Computed values

| crystal | symmetry | system | functional | remark | result | observed |
|---|---|---|---|---|---|---|
| niobium phosphide | P6̄m2, no. 187 | - | PET-OMAD-S (machine-learned potential) | - | elastic constant C44 170.4 GPa; Poisson's ratio (Hill average) 0.259; longitudinal speed of sound in a polycrystal 6.841 km/s; transverse speed of sound in a polycrystal 3.901 km/s; elastic Debye temperature 517.4 K | - |
| HgZrO₂Se | P4/mmm, no. 123 | - | MACE-MPA-0 (machine-learned potential) | - | elastic constant C44 21.78 GPa | - |
| CsCl-type ScAg | - | - | GGA-PBE | - | elastic constant C44 44.41 GPa; Poisson's ratio (Hill average) 0.318; longitudinal speed of sound in a polycrystal 4.492 km/s; transverse speed of sound in a polycrystal 2.320 km/s; elastic Debye temperature 283.5 K | - |
| Pb2SnSe3 | P-3m1 | on the lattice of Pb2SnS3 | GGA-PBE | doubtful | elastic constant C44 61.17 GPa; Poisson's ratio (Hill average) 0.298; longitudinal speed of sound in a polycrystal 3.809 km/s; transverse speed of sound in a polycrystal 2.044 km/s; elastic Debye temperature 228.2 K | - |
| BiRuO₃ | R3c, no. 161 | - | SevenNet-0 (machine-learned potential) | doubtful: it relaxed to a cell whose proportions differ from the given one's by over 8% | elastic constant C44 35.06 GPa; Poisson's ratio (Hill average) 0.393; longitudinal speed of sound in a polycrystal 4.076 km/s; transverse speed of sound in a polycrystal 1.708 km/s; elastic Debye temperature 244.1 K | - |
| fluorite-type cobalt disilicide | - | - | GGA-PBE | - | elastic constant C44 83.58 GPa | C44 = 84 GPa (single crystal, 298 K, ultrasonic) |
| TiCuAl | I4mm | on the lattice of NiCuAl | PET-OMat-S (machine-learned potential) | - | elastic constant C44 106.2 GPa; Poisson's ratio (Hill average) 0.376 | - |
| ordered Ca₀.₅Sr₀.₅GeO₃ | P4/mmm, no. 123 | - | rigid-ion Morse (force field) | - | elastic constant C44 154.7 GPa | - |
| Ge3Si | P-4m2 | - | PET-OMAD-S (machine-learned potential) | - | elastic constant C44 53.03 GPa; Poisson's ratio (Hill average) 0.247; Vickers hardness (empirical estimate) 6.450 GPa; longitudinal speed of sound in a polycrystal 5.226 km/s; transverse speed of sound in a polycrystal 3.031 km/s; elastic Debye temperature 357.6 K | - |
| Zn₂TiSiO₆ | P4/mmm, no. 123 | - | rigid-ion Morse (force field) | - | elastic constant C44 132.9 GPa | - |
| hcp Au | P63/mmc | - | PET-OMat-S (machine-learned potential) | - | elastic constant C44 14.93 GPa; Poisson's ratio (Hill average) 0.453; longitudinal speed of sound in a polycrystal 2.861 km/s; transverse speed of sound in a polycrystal 0.840 km/s; elastic Debye temperature 108.8 K | Au (Fm-3m): Poisson's ratio = 0.44 (293 K), transverse speed of sound = 1.2 km/s (293 K, hard-drawn); Au (phase not stated): longitudinal speed of sound = 3.24 km/s (bulk (plate) velocity), Debye temperature = 165 K (low temperature limit) |
| TiNiGe half-Heusler | - | - | GGA-PBEsol | - | elastic constant C44 99.92 GPa; Poisson's ratio (Hill average) 0.262; longitudinal speed of sound in a polycrystal 6.421 km/s; transverse speed of sound in a polycrystal 3.644 km/s; elastic Debye temperature 493.9 K | - |
| ordered MgS₀.₂₅Se₀.₂₅Te₀.₅ | P3m1, no. 156 | - | PET-OMat-S (machine-learned potential) | - | elastic constant C44 12.24 GPa; Poisson's ratio (Hill average) 0.345; longitudinal speed of sound in a polycrystal 4.204 km/s; transverse speed of sound in a polycrystal 2.043 km/s; elastic Debye temperature 221.2 K | - |
| Hg₃S₂Te | P3m1, no. 156 | - | Stillinger-Weber (force field) | - | elastic constant C44 17.67 GPa; Poisson's ratio (Hill average) 0.357; longitudinal speed of sound in a polycrystal 3.154 km/s; transverse speed of sound in a polycrystal 1.486 km/s; elastic Debye temperature 164.7 K | - |
| CuGaSi | F-43m | - | GGA-PBE | - | elastic constant C44 16.73 GPa; Poisson's ratio (Hill average) 0.425; longitudinal speed of sound in a polycrystal 4.385 km/s; transverse speed of sound in a polycrystal 1.588 km/s; elastic Debye temperature 210.6 K | - |
| ordered AlP₀.₅As₀.₅ | R3m, no. 160 | - | GFN1-xTB (tight binding) | - | elastic constant C44 29.41 GPa | - |
| LaLuSc2O6 | R3 | - | MACE-MPA-0 (machine-learned potential) | - | elastic constant C44 41.41 GPa | - |
| GaAlNP | P3m1, no. 156 | - | GGA-PBEsol | doubtful | elastic constant C44 49.20 GPa; Poisson's ratio (Hill average) 0.286; Vickers hardness (empirical estimate) 8.254 GPa; longitudinal speed of sound in a polycrystal 6.922 km/s; transverse speed of sound in a polycrystal 3.787 km/s; elastic Debye temperature 505.0 K | - |
| wurtzite InAs | P63mc | - | GGA-PBEsol | doubtful | elastic constant C44 20.49 GPa; Poisson's ratio (Hill average) 0.309; Vickers hardness (empirical estimate) 3.656 GPa; longitudinal speed of sound in a polycrystal 4.002 km/s; transverse speed of sound in a polycrystal 2.103 km/s; elastic Debye temperature 228.5 K | InAs (F-43m): Poisson's ratio = 0.282 (isotropic average of measured elastic constants), longitudinal speed of sound = 4.2 km/s, transverse speed of sound = 2.35 km/s, Debye temperature = 248 K; InAs (sphalerite, F-43m): Vickers hardness = 3.3 GPa |
| W | Im-3m | - | revPBE | - | elastic constant C44 141.6 GPa | C44 = 151 GPa (bcc, single crystal, 298 K) |
| In2AlSb3 | P3m1 | - | GGA-PBEsol | - | elastic constant C44 20.31 GPa; Poisson's ratio (Hill average) 0.286; Vickers hardness (empirical estimate) 3.473 GPa; longitudinal speed of sound in a polycrystal 3.825 km/s; transverse speed of sound in a polycrystal 2.092 km/s; elastic Debye temperature 217.1 K | - |
| Al₃Ag | Pm3̄m, no. 221 | - | GGA-PBE | - | elastic constant C44 12.32 GPa; Poisson's ratio (Hill average) 0.383; longitudinal speed of sound in a polycrystal 4.847 km/s; transverse speed of sound in a polycrystal 2.112 km/s; elastic Debye temperature 276.6 K | - |
| Ti₅W₃C₄ | R3m, no. 160 | - | PET-MAD-S 1.6 (machine-learned potential) | - | elastic constant C44 24.31 GPa | - |
| HfNb4C5 | R-3m | - | PET-OMat-S (machine-learned potential) | - | elastic constant C44 188.0 GPa | - |